{"compound": "P1 Sb3 Ti1", "space_group": "Pm, monoclinic", "method": "DFT-PBEsol", "bulk modulus K [GPa]": 68}
{"compound": "ordered Ga2Ge0.5Si0.5O5", "space_group": "P-1, triclinic", "system": "V_Ga⁰ (site 1 of 2), periodic cell with 32 atoms", "method": "MS-PBEl", "total magnetization of the cell [Bohr magnetons]": 3, "maximum local spin moment [Bohr magnetons]": 0.638}
{"compound": "Na9TaV2Te12", "space_group": "P3m1", "method": "DFT-r2SCAN", "computed band gap [eV]": 0.48}
{"compound": "Al3 Cu2", "space_group": "P-3m1, trigonal", "system": "Ni_Al (11-fold site), on 1 of 18 sublattice sites", "method": "DFT-PBEsol", "electronic DOS in a window of about ±0.4 eV centered on the Fermi energy [states/eV per atom]": 0.245}
{"compound": "In1 La2 Pd3 Sn4", "space_group": "P-4m2, tetragonal", "system": "V_Sn⁰ (site 3 of 3), periodic cell with 30 atoms", "method": "DFT-PBEsol", "electronic DOS in a window of about ±0.4 eV centered on the Fermi energy [states/eV per atom]": 0.494}
{"compound": "MnZn", "space_group": "P4/mmm", "method": "DFT-r2SCAN", "electronic DOS in a window of about ±0.4 eV centered on the Fermi energy [states/eV per atom]": 0.503, "spin polarization ratio near the Fermi energy [%]": -36.30, "maximum local spin moment [Bohr magnetons]": 3.876, "measured": "Mn0.50Zn0.50 (alloy, β1, CsCl type, Pm-3m): ordered moment = 3.4 μB (for Mn, canted, total Mn moment, neutron diffraction)"}
{"compound": "CrCo4", "space_group": "I4/m", "system": "(110) surface, 7.7 Å film", "method": "DFT-r2SCAN", "net magnetization [μB/atom]": 1.95}
{"compound": "Mo1 Nb1 Ti1", "space_group": "P3m1, trigonal", "system": "W_Mo, on 1 of 9 sublattice sites", "method": "vdW-DF2", "remark": "doubtful: it includes the strain energy of another functional's geometry", "substitution energy [eV]": 0.17}
{"compound": "Au4 Cu1 Ga1 (010)", "space_group": "Cmmm, orthorhombic", "system": "slab thickness = 10.9 Å", "method": "DFT-PBEsol", "surface energy [J/m2]": 0.99}
{"compound": "Ta2Nb2CN3", "space_group": "P-3m1", "system": "(11-20) surface, 6.1 Å film", "method": "TASK", "electronic DOS in a window of about ±0.2 eV centered on the Fermi energy [states/eV per atom]": 0.383}
{"compound": "rubidium hexabromotellurate(IV)", "space_group": "I4/m, tetragonal", "system": "(101) surface plane, slab thickness = 6.2 Å", "method": "DFT-HSE06", "computed band gap [eV]": 3.13, "measured": "bulk Rb2TeBr6 (Fm-3m): optical gap = 2.0 eV (300 K, diffuse reflectance)"}
{"compound": "Ge1 Ir4 Pb3", "space_group": "Pmm2, orthorhombic", "method": "DFT (LDA)", "remark": "doubtful: it includes the strain energy of another functional's geometry", "ΔH_mix relative to IrGe (Pnma) and IrPb (Pnma) [meV/atom]": 64.33}
{"compound": "TiSnS3Se", "system": "neutral Sn-on-Ti antisite (next to 4 S and 2 Se) in a sheet, 36-atom cell", "method": "DFT-r2SCAN", "computed maximum bandgap in the neighbourhood of the Fermi energy [eV]": 0.690, "computed highest occupied to lowest unoccupied eigenvalue gap [eV]": 0.690}
{"compound": "L10 FeNi", "method": "DFT-PBEsol", "net magnetization [μB/atom]": 1.58, "measured": "Fe0.5Ni0.5 (alloy, Fm-3m): saturation moment per atom = 1.56 μB (single crystal, 300 K, disordered, volume magnetization)"}
{"compound": "Fe1 Pd9 Sn2", "space_group": "P4/mmm, tetragonal", "system": "Fe_Sn⁰, periodic cell with 24 atoms", "method": "mBEEF", "electronic DOS in a window of about ±0.4 eV centered on the Fermi energy [states/eV per atom]": 0.639, "spin polarization ratio near the Fermi energy [%]": -27.51, "total magnetization of the cell [Bohr magnetons]": 14.22, "maximum local spin moment [Bohr magnetons]": 3.594}
{"compound": "Hf1 Ni1 Pt2 Si4", "space_group": "Pm, monoclinic", "system": "Pd_Pt (9-fold site), on 1 of 8 sublattice sites", "method": "HSE03", "electronic DOS in a window of about ±0.4 eV centered on the Fermi energy [states/eV per atom]": 0.273}
{"compound": "Mo1 Sc2 Si2", "space_group": "P4/mbm, tetragonal", "system": "Ta_Sc, on 1 of 12 sublattice sites", "method": "DFT-HSE06", "substitution energy [eV]": 0.07}
{"compound": "La1 Zn4", "space_group": "Cmcm, orthorhombic", "system": "V_La⁰, 30-atom cell, Zn-rich growth conditions", "method": "DFT-r2SCAN", "ΔEf [eV]": 2.06}
{"compound": "Ag2 Sr1 Te2 (100)", "space_group": "I4/mmm, tetragonal", "system": "slab thickness = 8.4 Å", "method": "DFT-HSE06", "remark": "doubtful: it includes the strain energy of another functional's geometry", "surface energy [J/m2]": 0.51}
{"compound": "S2 Te1 Y2", "space_group": "Immm, orthorhombic", "method": "HSE12", "volume per atom [Å3/atom]": 30.2}
{"compound": "Cu1 Si1 Zr1 (001)", "space_group": "Pnma, orthorhombic", "system": "slab thickness = 7.2 Å", "method": "DFT-r2SCAN", "average nearest-neighbor distance [Å]": 2.516, "film thickness measured between the outermost atomic centers [Å]": 6.189, "minimum distance between any two atoms [Å]": 2.393}
{"compound": "Ca6 F1 O5", "space_group": "C2/m, monoclinic", "method": "DFT-r2SCAN", "electronic DOS in a window of about ±0.4 eV centered on the Fermi energy [states/eV per atom]": 0.182}
{"compound": "Co3 Pt3 Ti1 W1", "space_group": "P-4m2, tetragonal", "method": "EAM (force field)", "volume per atom [Å3/atom]": 14.1}
{"compound": "Sc6P3As2Sb", "space_group": "C2/m", "system": "neutral P vacancy (site 2 of 2), 36-atom cell", "method": "DFT-r2SCAN", "electronic DOS in a window of about ±0.4 eV centered on the Fermi energy [states/eV per atom]": 0.220}